Computed values

- B2 AgSc: GGA-PBEsol volume 19.3 Å³ per atom; vs lab value: volume = 19.86 Å³/atom (diffraction)
- γ-AlTi: GGA-PBEsol (remark: without LO-TO splitting) highest zone-center phonon 309 cm⁻¹
- CrLiNaO4 (Cmcm, orthorhombic): GGA-PBEsol lattice constant a 6.082 Å, lattice constant b 9.025 Å, lattice constant c 6.358 Å, density 2.777 g/cm³, mean distance to the nearest neighbour 1.795 Å, shortest distance from Li to its first shell of neighbours 1.973 Å
- beta-tridymite SiO2, under biaxial strain of +2% in the (0001) plane, other dimensions fixed: GGA-PBEsol energy relative to the unstrained cell 13.89 meV/atom, mean in-plane stress, positive in tension 6.568 GPa
- SnGeN2 (I-42d, tetragonal), P = 4 GPa: r²SCAN change in volume -3.509 %
- FePO3 (R3m), -1% biaxial strain in the (0001) plane: GGA-PBEsol computed band gap 0.87 eV
- Bi2Te3 (R-3m), +2% biaxial strain in the (0001) plane, other dimensions held: PBE+D3(BJ) (remark: doubtful: the gap is so narrow that the bands may be inverted) hole mass (harmonic mean over directions) 0.083 m_e; vs lab value: unstrained Bi2Te3 (R-3m): hole mass = 0.21 m_e (300 K)
- Ga2In2SSe3 (P3m1, trigonal), (0001) in-plane biaxial strain of +2%: PBEsol+D3(BJ) computed band gap 0.17 eV
- SiC (Cm, monoclinic): SCAN density of states within about 0.2 eV of the Fermi level 0.148 states/eV per atom
- Sr2ScReO6 (Fm-3m): r²SCAN density of states within about 0.2 eV of the Fermi level 0.283 states/eV per atom
- BiK2CPO7 (P21/m, monoclinic), +1.5% axial strain in the [100] direction: GGA-PBEsol volume 17.1 Å³ per atom
- Ge2HfTiO6 (Pmm2, orthorhombic): GGA-PBE lowest optical phonon at the zone centre (negative if imaginary) -166.4 cm⁻¹, mean electronic relative permittivity 5.838
- Ni2AgIn3 (Cmmm): PET-OMat-S (machine-learned potential) volume 19.3 Å³ per atom
- NiPtAl5 (R3m): GGA-PBEsol volume 14.7 Å³ per atom
- InGa3AlPAs4 (Cm): GGA-PBEsol electron effective mass 0.05 electron masses
- ZnCd3Se4 (Cm, monoclinic), (010) in-plane biaxial strain of -1%: GGA-PBEsol hole mass (harmonic mean over directions) 0.187 m_e, energy relative to the unstrained cell 1.464 meV/atom, mean in-plane stress, positive in tension -0.763 GPa
- Al3Cr (Pm-3m, cubic): GGA-PBEsol (remark: without LO-TO splitting) highest zone-center phonon 366 cm⁻¹
- Nb5HfN6 (Cmmm, orthorhombic): SCAN density of states within about 0.4 eV of the Fermi level 0.420 states/eV per atom
- zinc-blende GaN: PBE0@PBE computed band gap 3.36 eV; vs lab value: band gap = 3.3 eV (zincblende, low temperature)
- CdI2-type SnSe2: PET-OMat-S+D3(BJ) (machine-learned potential) volume 25.7 Å³ per atom; vs lab value: volume = 25.74 Å³/atom (diffraction)
- vacancy-ordered double perovskite SnRb2Br6: LDA volume 30.6 Å³ per atom
- K3LaBr6 (Fm-3m): GGA-PBEsol (remark: doubtful) hole mass (harmonic mean over directions) 1.901 m_e
- Os (P63/mmc), +2% biaxial strain in the (11-20) plane: LDA lowest optical phonon at the zone centre (negative if imaginary) 156.0 cm⁻¹
- In2AuCl3 (P-3m1), at 3 GPa: GGA-PBEsol volume 24.3 Å³ per atom
- SnGe3Se4 (Cm, monoclinic): SevenNet-l3i5 (machine-learned potential) shear modulus (Hill average) 15.46 GPa, Young's modulus (Hill average) 40.36 GPa
- NbTa4C5 (R-3m, rhombohedral), -3% axial strain in the [0001] direction: AM05 density of states within about 0.2 eV of the Fermi level 0.342 states/eV per atom, energy relative to the unstrained cell 14.75 meV/atom, uniaxial stress, positive in tension -14.40 GPa
- Si2GeSn (P-4m2, tetragonal), (001) in-plane biaxial strain of -1.5%: HSE computed smallest direct gap 0.877 eV
- delta-TaN (Fm-3m): revPBE density of states within about 0.4 eV of the Fermi level 0.393 states/eV per atom
- MnCr7O12 (R-3, rhombohedral): PBE+U lattice constant a 10.34 Å, lattice constant c 6.561 Å
- MnPS3 (C2/m): HSE03 computed band gap 2.45 eV; vs lab value: band gap = 3.0 eV
- Co2Th (P6/mmm, hexagonal): PET-OMat-S (machine-learned potential) lowest optical phonon at the zone centre (negative if imaginary) 87.19 cm⁻¹
- Ga2PAs (Pmn21), +2% biaxial strain in the (001) plane: PBE+D3(BJ) volume 22.3 Å³ per atom